[DFT-LDA] cubic BiCoAg2 [#225], fixed Ag2CoSn cell: maximum local spin moment = 0.532 μB
[PBE+U] trigonal Mn2NaK3F8 [#164]: maximum local spin moment = 4.610 μB
[DFT (PBE)] CoTiO3 [R-3], +3% biaxial strain in the (10-10) plane: maximum local spin moment = 2.458 μB, total energy per atom referenced to zero strain = 14.59 meV atom⁻¹, mean in-plane stress (negative in compression) = 7.377 GPa; vs experimental value: unstrained CoTiO3 (ilmenite, R-3): ordered moment 3.08 μB (for Co, 1.5 K, neutron powder diffraction)
[PBE+U] orthorhombic MnCrCuO4 [#74]: maximum local spin moment = 4.410 μB
[DFT (PBEsol)] rhombohedral Fe3CrO6 [#146]: maximum local spin moment = 3.629 μB
[r2SCAN meta-GGA] cubic CrNaSiO4 [#198]: maximum local spin moment = 2.780 μB
[DFT (PBE)] tetragonal Al2Ni9Ge [#123]: maximum local spin moment = 0.000 μB
[DFT (PBE)] rhombohedral Co6FeMo6 [#166]: maximum local spin moment = 2.170 μB